r2SCAN meta-GGA predicts that a substitutional cesium impurity at the barium site in Ba2LaPd4Sn3 in C222 (on 1 of 6 sublattice sites) has a unit-cell parameter a of 6.825 Å, a b of 6.839 Å, a unit cell dimension c of 11.14 Å, an average bond length at the dopant site (17 nearest neighbors) of 3.715 Å and a change in cell volume per atom of 0.530 %.

r2SCAN meta-GGA gives a substitutional tin impurity at the titanium site (site 1 of 4) in Ti4VC2N3 in R3m (on 1 of 16 sublattice sites) a unit-cell parameter a of 3.012 Å, a unit cell dimension c of 36.96 Å, an average bond length at the dopant site (6 nearest neighbors) of 2.191 Å and a change in cell volume per atom of 1.711 %.

r2SCAN+D3(BJ) predicts that a substitutional bismuth impurity at the selenium site (site 3 of 5) in NbMo3S3Se5 in Cm (on 1 of 10 sublattice sites) has a unit-cell parameter a of 26.24 Å, a b of 3.297 Å, a unit cell dimension c of 5.722 Å, an average bond length at the dopant site (3 nearest neighbors) of 2.891 Å and a change in cell volume per atom of 1.203 %.

r2SCAN meta-GGA gives a substitutional iron impurity at the aluminum site (site 1 of 2) in D022 TaAl3 (on 1 of 27 sublattice sites) a unit-cell parameter a of 3.837 Å, a unit cell dimension c of 8.491 Å, an average bond length at the dopant site (12 nearest neighbors) of 2.795 Å and a change in cell volume per atom of -0.107 %.

As measured, Zr2Ir6B (Fm-3m) has a = 7.99 Å (powder, X-ray diffraction). r2SCAN meta-GGA gives Zr2Ir6B in Fm-3m a unit-cell parameter a of 8.072 Å, a ρ_calc of 17.00 g/cc, a mean nearest-neighbour distance of 2.254 Å and a shortest nearest-neighbor distance of 2.082 Å.

r2SCAN meta-GGA predicts that a substitutional rhodium impurity at the germanium site in Ge2N2O in Cm (on 1 of 12 sublattice sites) has a unit-cell parameter a of 5.775 Å, a b of 9.420 Å, a unit cell dimension c of 5.124 Å, an average bond length at the dopant site (4 nearest neighbors) of 1.935 Å and a change in cell volume per atom of 0.932 %.

rVV10 gives a substitutional sulfur impurity at the tellurium site (site 3 of 5) in ordered Sb2Se0.5Te2.5 in Cm (on 1 of 15 sublattice sites) a unit-cell parameter a of 7.503 Å, a b of 4.330 Å, a unit cell dimension c of 20.25 Å, an average bond length at the dopant site (6 nearest neighbors) of 3.113 Å and a change in cell volume per atom of -1.408 %.

DFT (PBEsol) gives a substitutional manganese impurity at the palladium site in PdSe2 in Pbca (on 1 of 8 sublattice sites) a unit-cell parameter a of 6.091 Å, a b of 6.091 Å, a unit cell dimension c of 6.091 Å, an average bond length at the dopant site (6 nearest neighbors) of 2.370 Å and a change in cell volume per atom of -2.359 %.